DFT results

compound & space group & system & theory & remark & result & expt. \\
\hline
1:2 ordered perovskite barium magnesium tantalate & - & V$_{Ta}^{×}$ & DFT (r2SCAN) & - & change of the net moment by a vacancy 1 μB & - \\
Sr6ZrO8 & Fm-3m & - & DFT (r2SCAN) & - & energy of a vacancy of O in a face 5.64 eV & - \\
triclinic CuIn$_{24}$As$_{7}$Se$_{48}$ & P1 & - & r2SCAN+rVV10 & - & volume 27.2 Å³/atom & - \\
trigonal Co$_{2}$Al(11-20) & P-3m1 & - & DFT (r2SCAN) & - & work function 4.90 eV & - \\
monoclinic ordered Ga$_{0.125}$Al$_{0.875}$N & Cm & V$_{N}^{×}$, μ_N at the N-rich limit & DFT (r2SCAN) & - & defect formation energy 5.77 eV & - \\
trigonal Ca$_{2}$Bi$_{2}$Se$_{5}$ & P-3m1 & V$_{Se}^{×}$ & HSE06+D3 & - & change of the net moment by a vacancy 0.00 μB & - \\
orthorhombic TiTa$_{3}$Nb$_{2}$ & Cmmm & - & DFT (r2SCAN) & - & energy of formation 0.04 eV/atom & - \\
orthorhombic LaPt$_{2}$Al & Pnma & - & DFT (r2SCAN) & - & shear modulus 24 GPa; Young's modulus 67 GPa & - \\
cubic Ba$_{8}$Sr$_{8}$Ca$_{7}$MgMo$_{8}$O$_{48}$ & F-43m & - & DFT (r2SCAN) & - & density 5.32 g/cm³; energy above competing phases 39 meV/atom; cohesive energy 5.74 eV/atom & - \\
Er4BTe3 & Cmmm & - & r2SCAN+rVV10 & - & energy of formation -1.28 eV/atom & - \\
B20 chromium monosilicide(111) & - & - & DFT (r2SCAN) & - & surface energy 2.08 J/m2 & - \\
tetragonal In$_{2}$SnTe & I-42d & Mg$_{In}$ & r2SCAN+rVV10, against HSE06's band edges & - & defect's deepest level, from the nearer band edge 0.05 eV; Mg's acceptor level above the valence-band top 0.05 eV & - \\
hexagonal Ce$_{2}$Ru$_{3}$Ir$_{3}$B$_{4}$(11-21) & P6/mmm & - & DFT (r2SCAN) & - & surface energy 2.40 J/m2 & - \\
orthorhombic MnFeB$_{3}$(170) & Cmcm & - & DFT (r2SCAN) & - & work function 4.81 eV & - \\
rhombohedral ScAl(BO$_{3}$)$_{2}$ & R-3 & - & a fit to the RPA's screening (on r2SCAN's bands) & - & inverse range of the screening 1.51 Å⁻¹ & - \\
orthorhombic KCuIn$_{2}$Se$_{4}$(001) & Cmcm & - & r2SCAN+rVV10 & - & ionization energy 5.20 eV & - \\
monoclinic KSmGeSe$_{4}$ & P2$_{1}$ & - & r2SCAN+rVV10 & - & volume 28.5 Å³/atom & volume = 28.80 Å³/atom (298 K, diffraction) \\
triclinic Y$_{36}$NbW$_{5}$O$_{72}$ & P-1 & - & DFT (r2SCAN) & - & volume 13.5 Å³/atom & - \\
trigonal Sc$_{3}$Sb$_{2}$Se & P-3m1 & - & DFT (r2SCAN) & - & bulk modulus 74 GPa & - \\
monoclinic RuSb$_{3}$O$_{7}$(11-1) & C2 & - & r2SCAN+rVV10 & from the mean of two faces 1.0 eV apart; a learned potential puts a cut that couldn't be used 0.05 J/m² lower; the crystal distorts in a learned potential & semilocal electron affinity 4.75 eV; semilocal ionisation energy 4.89 eV & - \\
triclinic Zn$_{16}$TaSi$_{15}$O$_{48}$ & P1 & - & hybrid DFT (HSE06) & - & theoretical band gap 1.43 eV & - \\
monoclinic KCu$_{4}$AsS$_{4}$ & P2$_{1}$ & - & DFT (r2SCAN) & - & energy of formation -0.47 eV/atom & - \\
rhombohedral Rb$_{4}$SrCl$_{6}$ & R-3c & - & r2SCAN+rVV10 & - & volume 33.0 Å³/atom & - \\
ZrRhSi & Pnma & - & DFT (r2SCAN) & - & net moment 0.00 μB/atom & - \\